First-principles data

mBJ gives Ca₄SnPbO₈ (P2/m, monoclinic) a calculated minimum direct energy gap of 3.282 eV.

DFT (PBE) gives InScAl₂N₄ (P3m1, trigonal) (fixed InGaAl₂N₄ cell) a calculated minimum direct energy gap of 1.699 eV.

DFT (PBE) predicts that HgAl2Se4 (Fd-3m) has a calculated minimum direct energy gap of 0.369 eV.

HSE06@PBE predicts that Sn₃GeSe₄ (Pm, monoclinic) ((001) biaxial strain, ε∥ = +1%, ε⊥ = 0) has a calculated minimum direct energy gap of 1.456 eV.

PW91 predicts that A-type yttrium oxide has a calculated minimum direct energy gap of 4.418 eV. In the lab, Y2O3 (Ia-3) shows a band gap of 5.6 eV (approximate).

HSE06@PBE gives Li2TaNbO6 (R3) (+1.5% uniaxial strain along [1-100]) a calculated minimum direct energy gap of 5.437 eV.

HSE06@PBE predicts that Cd₃SeTe₂ (I4̄m2, tetragonal) (uniaxial strain ∥ [100]: -2.4%) has a calculated minimum direct energy gap of 1.194 eV.

rSCAN predicts that Cs₂GeCl₆ (cesium hexachlorogermanate) (Fm3̄m, cubic) has a calculated minimum direct energy gap of 2.545 eV.

HSE06@PBE predicts that β-silver aluminate has a calculated minimum direct energy gap of 2.597 eV.

mBJ gives MgPb₄S₃Se₂ (Cm, monoclinic) ([001], [010] shear strain component = +4.5%) a calculated minimum direct energy gap of 1.661 eV.

LDA (VWN) gives MgZnO₂ (P4/mmm, tetragonal) (uniaxial strain ∥ [100]: -1%) a calculated minimum direct energy gap of 3.159 eV. Experiment gives MgZnO2 (alloy, P63mc) a band gap of 4.5 eV (film).

TPSS gives CdHgS2 (P-4m2) (+2% uniaxial strain along [110]) a calculated minimum direct energy gap of 0.423 eV.

DFT (PBEsol) predicts that HgZnS2 (P63mc) has a calculated minimum direct energy gap of 0.358 eV.

rev-vdW-DF2 gives Zn2STe (P-4m2) (-2.25% biaxial strain in the (110) plane) a calculated minimum direct energy gap of 0.736 eV.

TASK predicts that orthorhombic zinc silicon nitride (+2.4% (010) biaxial strain) has a calculated minimum direct energy gap of 4.496 eV.

rSCAN gives Na₂BaMgP₂O₈ (P3̄, trigonal) (-1.5% (0001) biaxial strain) a calculated minimum direct energy gap of 6.118 eV.

HSE06@PBE predicts that M'-yttrium tantalate (+0.8% (001) biaxial strain) has a calculated minimum direct energy gap of 6.293 eV. As measured, unstrained YTaO4 (C2/c) has a band gap of 5.0 eV (transmittance).

DFT (PBEsol) predicts that LaNbO₄ (lanthanum niobate) (P4̄m2, tetragonal) has a calculated minimum direct energy gap of 2.036 eV. When LaNbO4 (monoclinic fergusonite, C2/c) is measured, the band gap is 4.35 eV (powder, UV-vis diffuse reflectance).

HSE06@PBE gives rutile HfO2 (P42/mnm) a calculated minimum direct energy gap of 5.726 eV. In the lab, HfO2 (phase not stated) shows a smallest direct gap of 5.9 eV.

DFT (PBE) gives Ge₃Si₃N₈ (R3̄m, rhombohedral) a calculated minimum direct energy gap of 2.672 eV.

HSEsol predicts that KLiO (I4/mmm) has a calculated minimum direct energy gap of 2.812 eV.

mBJ gives monoclinic zinc tungstate a calculated minimum direct energy gap of 3.815 eV.

r2SCAN meta-GGA gives InGa5P3As3 (Cm) (-2.25% biaxial strain in the (001) plane, other dimensions held) a calculated minimum direct energy gap of 1.218 eV.

PBE0@PBE predicts that CaAl2Si2-type BaCd2As2 (P-3m1) (remark: doubtful: differences from other cells or methods may come from unequal k-meshes, smearings or other settings) has a calculated minimum direct energy gap of 1.274 eV. Experimentally, it has a band gap of 0.73 eV (powder, photoluminescence).

DFT (PBEsol) gives rorisite (CaFCl) (P4/nmm) a calculated minimum direct energy gap of 5.516 eV.

HSE06@PBE gives Al₂PAs (R3m, rhombohedral) (uniaxial strain ∥ [11̄00]: -0.5%) a calculated minimum direct energy gap of 2.978 eV.

HSE06@PBE predicts that wurtzite gallium nitride (P6₃mc, hexagonal) ((0001) biaxial strain, ε∥ = +1.5%, ε⊥ = 0) has a calculated minimum direct energy gap of 2.963 eV. Experimentally, unstrained GaN (wurtzite, P63mc) has a band gap of 3.4 eV (optical).

WC predicts that zinc-blende BP (F-43m) has a calculated minimum direct energy gap of 3.404 eV. Experiment gives BP (F-43m) a smallest direct gap of 4.25 eV (film, photo- and electroreflectance).

HSE06@PBE predicts that HgZnTe2 (R3m) has a calculated minimum direct energy gap of 0.797 eV.

GW (G0W0 from PBE) predicts that wurtzite AlN (P63mc) has a calculated minimum direct energy gap of 5.500 eV. As measured, AlN (P63mc) has a band gap of 6.02 eV (wurtzite, 298 K).

HSE06@PBE predicts that a two-dimensional (2D) nanosheet of WMo₃S₈ (uniaxial Δa/a0 = +4.5%, with a the shortest lattice vector) has a calculated minimum direct energy gap of 1.998 eV.

DFT-LDA predicts that w-BN (P63mc) has a calculated minimum direct energy gap of 8.298 eV. In the lab, BN (hexagonal (layered), P63/mmc) shows a smallest direct gap of 6.42 eV (film, 300 K, photocurrent excitation spectroscopy).